{"compound": "orthorhombic Mg4YSc3Ir2", "space_group": "Amm2", "system": "-0.75% biaxial strain in the (010) plane", "method": "PBEsol", "remark": "doubtful", "electronic density of states near the Fermi level (within about 0.2 eV) [states/eV per atom]": 0.529}
{"compound": "CaPtWO6", "space_group": "P312", "method": "r2SCAN0+SOC", "volume per atom [Å³ per atom]": 12.8}
{"compound": "Mg7ZnSn4", "space_group": "P-43m", "method": "PBEsol", "formation energy from the elements [eV/atom]": -0.16}
{"compound": "orthorhombic In4BSb5", "space_group": "Imm2", "method": "r2SCAN+D4+SOC", "volume per atom [Å³ per atom]": 30.8}
{"compound": "Pb4ZnS5", "space_group": "I-4m2", "method": "PBEsol", "formation energy from the elements [eV/atom]": -0.35}
{"compound": "orthorhombic Zr5Al", "space_group": "Cmmm", "method": "HSE06", "speed of sound (shear waves, polycrystal) [km/s]": 2.656, "Debye temperature derived from elastic moduli [K]": 316.5}
{"compound": "beta-cristobalite SiO2", "space_group": "I-42d", "system": "+4.5% biaxial strain in the (100) plane", "method": "GLLB-SC", "theoretical direct gap Eg,dir [eV]": 9.867, "observed": "unstrained SiO2 (P42/mnm): optical gap = 8.75 eV (single crystal, 290 K, optical absorption threshold)"}
{"compound": "orthorhombic Ca2Mg2AsSe2Cl", "space_group": "Imm2", "method": "WC", "harmonic mean of the directional hole effective masses [m0]": 0.595}